Within DFT-LDA, NaGaSi [P63/mmc] is found to have a cell volume per atom of 21.6 Å³/atom.
CsZn4P3 [P4/mmm] (+2.4% uniaxial strain along [001]) was studied in MACE-MPA-0 (machine-learned potential), where its cell volume per atom equals 22.6 Å³/atom. Experimentally, unstrained CsZn4P3 (P4/mmm) has a volume of 21.56 Å³/atom (200 K, diffraction).
Fe5Ga [Cmmm] (-1.6% biaxial strain in the (001) plane) was studied in r²SCAN, where its cell volume per atom equals 12.0 Å³/atom.
Al3BAs3Sb [P3m1] was studied in GGA-PBEsol, where its cell volume per atom equals 21.9 Å³/atom.
Within PET-OMat-S (machine-learned potential), Na2InI3 [Immm] is found to have a cell volume per atom of 38.2 Å³/atom.
Within HSE, LaPdAl [P-6m2] is found to have a cell volume per atom of 23.6 Å³/atom.
ZrPd3Au2 [Cmmm] (+1% biaxial strain in the (001) plane) was studied in HSE, where its cell volume per atom equals 16.6 Å³/atom.
In4AsPBi2 [I-4] (-0.75% biaxial strain in the (001) plane) was studied in HSE, where its cell volume per atom equals 31.8 Å³/atom.
Within rVV10, TaRe3S4Se4 [P3m1] is found to have a cell volume per atom of 20.4 Å³/atom.
Within PET-MAD-S 1.6+D3(BJ) (machine-learned potential), LiHSe (lithium hydrogen selenide) [Cc] is found to have a cell volume per atom of 17.5 Å³/atom.
Within HSE06+D3, BSe (boron monoselenide) [P-3m1] is found to have a cell volume per atom of 16.6 Å³/atom.
MgO2 (magnesium peroxide) [Pnnm] was studied in HSE, where its cell volume per atom equals 9.6 Å³/atom.